DFT results

Task: estimate the HSE06 result for anticotunnite lithium oxide (ε_[010] = +0.5%, uniaxial).
Answer: computed bandgap 7.5 eV
Experiment gives unstrained Li2O (Fm-3m) a band gap of 8.0 eV (single crystal).

Q: What does HSE12s give for A15 Nb3Pt?
A: The computed bandgap is 0.0 eV.
Experiment gives it a band gap of 0 eV (A15, a metal, no gap).

Task: estimate the rMGGAC result for In4P2AsSb in I-42m, No. 121.
Answer: computed bandgap 1.2 eV

Q: What does PBE0-1/3 give for LiAgPb2Cl6 in R3?
A: The computed bandgap is 6.0 eV.

Q: What does LDA (VWN) give for Nb2Pd in I4/mcm (-1.6% biaxial strain in the (001) plane)?
A: The computed bandgap is 0.0 eV.

Task: estimate the GGA-PBEsol result for Sr2AgO2Br in R-3m, No. 166.
Answer: computed bandgap 2.8 eV

Q: What does HSE06 give for ordered Mo0.5W0.5Ge2 in Cmmm, No. 65 (external pressure of 6 GPa)?
A: The computed bandgap is 0.0 eV.

Q: What does SCAN0 give for LiSbSe2 in R-3m, No. 166?
A: The computed bandgap is 1.7 eV.

Task: estimate the HSE06 result for tetragonal magnesium hydride (external pressure of 4.5 GPa).
Answer: computed bandgap 5.0 eV

Q: What does BLYP give for TiRh2 in Cmmm, No. 65 ((001) in-plane biaxial strain of +1%, no out-of-plane cell relaxation)?
A: The computed bandgap is 0.0 eV.

Task: estimate the HSE06+D3 result for alpha-nitrogen (N).
Answer: computed bandgap 9.6 eV
Measurements on N2 (Pa-3) find an optical gap of 8.5 eV (film, 6 K, VUV absorption).

Q: What does HSE06 give for Ga4NAs2Sb in I-42m, No. 121?
A: The computed bandgap is 1.0 eV.

Task: estimate the vdW-DF2 result for CdSiN2 in I-42d (-1.5% biaxial strain in the (001) plane).
Answer: computed bandgap 1.5 eV

Q: What does HSE06 give for HgZn3SSe3 in P3m1?
A: The computed bandgap is 1.2 eV.

Q: What does optPBE-vdW give for HfTa2Nb3C6 in P4/mmm, No. 123?
A: The computed bandgap is 0.0 eV.

Task: estimate the DD-RSH-CAM result for CsNaO in P4/nmm, No. 129.
Answer: computed bandgap 3.6 eV